{"formula": "CaAuAs (calcium gold arsenide)", "sg": "P6₃/mmc, no. 194", "xc": "PBEsol", "formation energy [eV per atom]": -0.89}
{"formula": "MgHgZnO₃ (magnesium mercury zinc oxide)", "sg": "P3m1, no. 156", "xc": "revPBE", "lowest optical phonon at the zone centre (negative if imaginary) [cm⁻¹]": 37.07}
{"formula": "Pb₂F₂ClBr", "sg": "P4mm, no. 99", "case": "+3% [100] uniaxial strain", "xc": "PBE", "mean electronic relative permittivity": 4.797, "long-wavelength refractive index (mean over directions)": 2.190}
{"formula": "SrCa₂CO", "sg": "P3m1, no. 156", "xc": "SevenNet-l3i5 (machine-learned potential)", "formation energy [eV per atom]": -0.84}
{"formula": "Mg2ZnO3", "sg": "P-3m1", "case": "-2.4% biaxial strain in the (0001) plane, other dimensions held", "xc": "GW (G0W0@PBE)", "computed band gap [eV]": 5.45}
{"formula": "Ba₄GaTaO₈ (barium gallium tantalum oxide)", "sg": "C2/m, no. 12", "case": "+3.6% [100] uniaxial strain", "xc": "PBE", "remark": "doubtful", "hole mass (harmonic mean over directions) [m_e]": 3.640}
{"formula": "simple cubic Bi", "case": "at 0.5 gigapascals", "xc": "PBE", "bulk modulus [GPa]": 48, "experiment": "Bi (R-3m) at ambient pressure: bulk modulus = 31.5 GPa (300 K)"}
{"formula": "AgHgAsS3", "sg": "Cc", "case": "-4.5% biaxial strain in the (001) plane", "xc": "r2SCAN", "lattice constant a [Å]": 6.397, "lattice constant b [Å]": 10.83, "lattice constant c [Å]": 8.136, "density [g/cm³]": 6.047, "mean distance to the nearest neighbour [Å]": 2.318, "shortest distance from S to its first shell of neighbours [Å]": 2.240, "experiment": "AgHgAsS3 (Cc): a = 6.643, c = 7.732 Å (X-ray diffraction, on the paper's own axes); unstrained AgHgAsS3 (laffittite, Cc): density = 6.11 g/cm³"}